Crystal; Symmetry; Case; Theory; Remark; Calculated Eg [eV]; lab value
intermetallic MnFeCo₃Ni₃; P4mm; -; WC; -; 0.00; -
CrInO4; P-3m1; on the lattice of MoInO4; DFT-HSE06; -; 3.85; -
Cu₂GeS₃; Imm2; -; DFT-HSE06; doubtful; 0.60; Cu2GeS3 (Cc): band gap = 1.59 eV (exciton photoluminescence)
α-cristobalite GeO₂; P4₁2₁2; -2% [100] uniaxial strain; SCAN+rVV10; -; 4.07; unstrained GeO2 (rutile, P42/mnm): band gap = 4.68 eV (10 K, optical absorption)
La₄In₅O₁₃ (lanthanum indium oxide); Pbam; -; DFT-PBEsol; -; 0.00; -
intermetallic Ag₁₃In₃; Amm2; +2% [100] uniaxial strain; DFT-HSE06; -; 0.00; -
intermetallic HfScIr₂; P4₂/mmc; +3.6% [100] uniaxial strain; DFT-HSE06; -; 0.00; -
HHgOF; Pmn2₁; keeping the HCdOF lattice; SCAN0; -; 2.60; -